Computed values

When Li4Mn3Ge2P6 (C222, orthorhombic) is calculated with r2SCAN meta-GGA, the atomic volume is 17.8 Å^3/atom.
When Cu2O(SeO4) (C2/m, monoclinic) is calculated with r2SCAN meta-GGA, the atomic volume is 12.8 Å^3/atom.
When Li6CoCl8 (Fm-3m) is measured, the volume is 17.99 Å³/atom (diffraction). We ran r2SCAN+U on Suzuki-type Li6CoCl8 and found that its atomic volume is 17.9 Å^3/atom.
We ran r2SCAN+U on ZnCrF6 (R-3) and found that its atomic volume is 11.9 Å^3/atom.
Experiment gives TiO2 (P42/mnm) a volume of 10.41 Å³/atom (diffraction). When fluorite TiO2 (Fm-3m) is calculated with DFT (PBE), the atomic volume is 9.4 Å^3/atom.
Measurements on Cr2O3 (R-3c) find a volume of 9.64 Å³/atom (diffraction). When Cr2O3 (R-3c, rhombohedral) is calculated with PBE+U, the atomic volume is 10.0 Å^3/atom.
When NiMn(CN)2 (R-3m, rhombohedral) is calculated with r2SCAN meta-GGA, the atomic volume is 11.9 Å^3/atom.
As measured, BaSn (Cmcm) has a volume of 38.53 Å³/atom (diffraction). When BaSn (P212121, orthorhombic) is calculated with DFT (PBE), the atomic volume is 39.3 Å^3/atom.
When Li4CoO4 (Cmcm, orthorhombic) is calculated with r2SCAN meta-GGA, the atomic volume is 9.6 Å^3/atom.
Experimentally, Cr2F5 (C2/c) has a volume of 12.85 Å³/atom (diffraction). We ran r2SCAN+U on Cr2F5 (C2/c, monoclinic) and found that its atomic volume is 12.8 Å^3/atom.
We ran r2SCAN meta-GGA on DyMgRhPb (F-43m, cubic) and found that its atomic volume is 21.2 Å^3/atom.
We ran r2SCAN meta-GGA on K2Zn3GaAs4 (C222) and found that its atomic volume is 23.5 Å^3/atom.
We ran r2SCAN meta-GGA on TiTc2O6 (C2/m) and found that its atomic volume is 10.4 Å^3/atom.
When Mn2InO4 (R3m, rhombohedral) is calculated with r2SCAN+U, the atomic volume is 12.2 Å^3/atom.
As measured, Mn3TeO6 (R-3) has a volume of 12.11 Å³/atom (293 K, diffraction). When Mn3TeO6-II is calculated with r2SCAN meta-GGA, the atomic volume is 11.2 Å^3/atom.
When NaSnP (P63mc) is calculated with DFT (PBE), the atomic volume is 26.9 Å^3/atom.
When Nb2FeB2 (Pbam) is calculated with r2SCAN meta-GGA, the atomic volume is 11.5 Å^3/atom.
We ran DFT (PBE) on Nb3NiB3 (Cmcm, orthorhombic) and found that its atomic volume is 11.3 Å^3/atom.
When Cs2ThO3 (Cmc21, orthorhombic) is calculated with r2SCAN+rVV10, the atomic volume is 24.6 Å^3/atom.
When TaNbS (P4/nmm, tetragonal) is calculated with DFT (PBE), the atomic volume is 17.4 Å^3/atom.
In experiments on P (Cmce), the volume is 19.03 Å³/atom (293 K, diffraction). When P (I-43d) is calculated with DFT (PBE), the atomic volume is 16.9 Å^3/atom.
Experiment gives NaV2O5 (Pmmn) a volume of 12.25 Å³/atom (295 K, diffraction). We ran r2SCAN+U on α′-NaV2O5 and found that its atomic volume is 12.2 Å^3/atom.
We ran r2SCAN+U on LiHg2TiF6 (C2, monoclinic) and found that its atomic volume is 16.3 Å^3/atom.
When HfIr2Zn (Fm-3m, cubic) is calculated with DFT (PBE), the atomic volume is 15.8 Å^3/atom.